Computed values

NbSe₂, 2D sheet | DFT-PBEsol (remark: without LO-TO splitting) | top optical phonon: 295 cm-1
Zn₃As₂ (P4₂/nmc) | DFT-PBE (remark: without LO-TO splitting) | top optical phonon: 244 cm-1; vs observed: Zn3As2 (P42/nmc): highest zone-centre phonon = 252.1 cm⁻¹ (film, Raman)
PdTe₂ (P-3m1), -2% biaxial strain in the (0001) plane | DFT-PBEsol (remark: without LO-TO splitting) | top optical phonon: 190 cm-1
cubic perovskite PbSnO₃, at 9 GPa | DFT-r2SCAN (remark: without LO-TO splitting) | top optical phonon: 761 cm-1
cubic SrSi₂, +2.25% biaxial strain in the (001) plane, other dimensions held | SevenNet-0 (machine-learned potential) (remark: without LO-TO splitting) | top optical phonon: 298 cm-1
WSiC₂ (P3m1) | DFT-PBE (remark: without LO-TO splitting) | top optical phonon: 767 cm-1
In₂PAs (P3m1), +2% biaxial strain in the (0001) plane | PET-OMat-S+D3(BJ) (machine-learned potential) (remark: without LO-TO splitting) | top optical phonon: 311 cm-1
wurtzite AlSb | DFT-PBEsol (remark: without LO-TO splitting) | top optical phonon: 321 cm-1; vs observed: AlSb (F-43m): highest zone-centre phonon = 319 cm⁻¹ (infrared reststrahlen reflectivity)
Na3As-type Na₃Sb, +1.5% biaxial strain in the (0001) plane, other dimensions held | WC (remark: without LO-TO splitting) | top optical phonon: 199 cm-1
Ag2BrI (R3m) | GFN1-xTB (tight binding) (remark: without LO-TO splitting) | top optical phonon: 150 cm-1
InGaSeTe (R3m), +1.5% biaxial strain in the (0001) plane | PET-OMAD-S+D3(BJ) (machine-learned potential) (remark: without LO-TO splitting) | top optical phonon: 251 cm-1
Co2Ni3Si10 (R-3m) | PET-OMat-S (machine-learned potential) (remark: without LO-TO splitting) | top optical phonon: 395 cm-1
MoRu₂Co₃ (P3m1) | MACE-MPA-0 (machine-learned potential) (remark: without LO-TO splitting) | top optical phonon: 232 cm-1
TaMo3S8 (Pmm2) | GFN1-xTB (tight binding) (remark: doubtful: it relaxed to a cell whose proportions differ from the given one's by over 8%; without LO-TO splitting) | top optical phonon: 408 cm-1
H2CdO2 (P-3m1) | r2SCAN+D4 (remark: without LO-TO splitting) | top optical phonon: 3779 cm-1; vs observed: highest zone-centre phonon = 3607 cm⁻¹ (powder, infrared absorption)
Al₄P₃Bi (Amm2) | DFT-PBE (remark: without LO-TO splitting) | top optical phonon: 417 cm-1
InAsOF₅ (C2/m) | SevenNet-0 (machine-learned potential) (remark: without LO-TO splitting) | top optical phonon: 729 cm-1
ScGaAl₂N₄ (Cm) | DFT-PBEsol (remark: without LO-TO splitting) | top optical phonon: 706 cm-1
MoSSe, sheet, +1% biaxial strain in its plane | Stillinger-Weber (force field) (remark: without LO-TO splitting) | top optical phonon: 490 cm-1
Fe₉PtNi₂ (P4/mmm) | MACE-MPA-0 (machine-learned potential) (remark: without LO-TO splitting) | top optical phonon: 256 cm-1
rhombohedral WS₂, -0.75% biaxial strain in the (0001) plane | PBE+D3(BJ) (remark: without LO-TO splitting) | top optical phonon: 435 cm-1; vs observed: WS2 (P63/mmc): highest zone-centre phonon = 438 cm⁻¹ (at 300 K, by infrared reflectance, on a pressed pellet)
perovskite KNiF₃ (Pm-3m), +0.8% biaxial strain in the (001) plane | CHGNet 0.3.0+D3(BJ) (machine-learned potential) (remark: without LO-TO splitting) | top optical phonon: 298 cm-1; vs observed: unstrained KNiF3 (cubic perovskite, Pm-3m): highest zone-centre phonon = 458 cm⁻¹ (highest of three infrared-active f1u modes, infrared absorption)
Ti₃Ni₃Ga₂B (Amm2) | SevenNet-l3i5 (machine-learned potential) (remark: doubtful: it relaxed to a cell whose proportions differ from the given one's by over 8%; without LO-TO splitting) | top optical phonon: 541 cm-1
alpha-Mg₃Sb₂, +1% biaxial strain in the (11-20) plane | PET-OMat-S (machine-learned potential) (remark: without LO-TO splitting) | top optical phonon: 235 cm-1
CoPdSi₄ (P4/mmm) | PET-OMat-S (machine-learned potential) (remark: without LO-TO splitting) | top optical phonon: 365 cm-1
SnGe (F-43m) | DFT-PBE (remark: without LO-TO splitting) | top optical phonon: 220 cm-1
BaAuTeF (P4/nmm) | PBE+D3(BJ) (remark: without LO-TO splitting) | top optical phonon: 233 cm-1
α′-Ag₃In | WC (remark: without LO-TO splitting) | top optical phonon: 167 cm-1
Pt₂GeSi (P4/mmm) | MACE-MPA-0 (machine-learned potential) (remark: without LO-TO splitting) | top optical phonon: 269 cm-1
SiGe (P3m1), at 3 GPa | PET-OMAD-S (machine-learned potential) (remark: without LO-TO splitting) | top optical phonon: 494 cm-1; vs observed: Si0.5Ge0.5 (diamond-type random alloy, Fd-3m): highest zone-centre phonon = 490 cm⁻¹ (film, 300 K, Raman scattering)
ZrTiO4 (I-4m2), +0.8% biaxial strain in the (001) plane | DFT-PBE (remark: without LO-TO splitting) | top optical phonon: 618 cm-1; vs observed: unstrained ZrTiO4 (zirconium titanate, Zr/Ti disordered, Pbcn): highest zone-centre phonon = 790 cm⁻¹ (powder, Raman spectroscopy)
1T-TiSe₂ (P-3m1), -1.2% biaxial strain in the (0001) plane | DFT (LDA) (remark: without LO-TO splitting) | top optical phonon: 322 cm-1